DFT results

| Compound | Space group | System | Method | Result | measured |
|---|---|---|---|---|---|
| SrNi3Ge2 | P63/mmc, #194 | (11-20) surface plane, spin polarization neglected | r2SCAN | workfunction 3.6 eV | - |
| BaNd2CoO5 | Immm, #71 | - | HSE06, on the structure from r2SCAN, of the electrons alone, at long wavelengths | refractive index anisotropy (Δn) 0.029; refractive index 2.060 | - |
| Bi2Te3 | Pnma | - | HSE06+D3 | volume 32 A^3/atom | Bi2Te3 (R-3m): volume 33.95 Å³/atom (diffraction) |
| Fe5Ge | P-3m1 | (01-12) surface, slab: large | RPBE | E_ads(C) from RPBE 1.09 eV; E_ads(O) from RPBE -0.63 eV; DFT-RPBE ΔΔE_ads(C − O) 1.72 eV | - |
| Ti3PdZn2 | P4/mmm, #123 | - | r2SCAN+rVV10 | bulk modulus B0 133 GPa | - |
| Cs6MgO4 | P63mc, #186 | (10-10) surface plane | r2SCAN+rVV10 | specific surface energy 0.2 J/m2 | - |
| GdMoB4 | Pbam, #55 | (211) surface plane | r2SCAN | specific surface energy 2.5 J/m2 | - |
| wurtz-stannite Ag2CdGeS4 | - | - | an optimally tuned hybrid (PBE-based, with a spin-orbit correction) | calculated band gap indirectness (E_dir − Eg) from the optimally tuned hybrid 0.00 eV | - |
| CeB2C | R-3m, #166 | - | r2SCAN | volume 12 A^3/atom | volume 11.85 Å³/atom (diffraction) |
| Ru4Al3B2 | P4/mmm, #123 | (110) surface plane | r2SCAN | r2SCAN E_ads(H2O, molecular) -0.70 eV | - |
| Ba6Ni5O15 | R32, #155 | - | r2SCAN | ΔHf -2.0 eV/atom | - |
| Nd4PTe3 | Cmmm, #65 | - | r2SCAN | bulk modulus B0 64 GPa | - |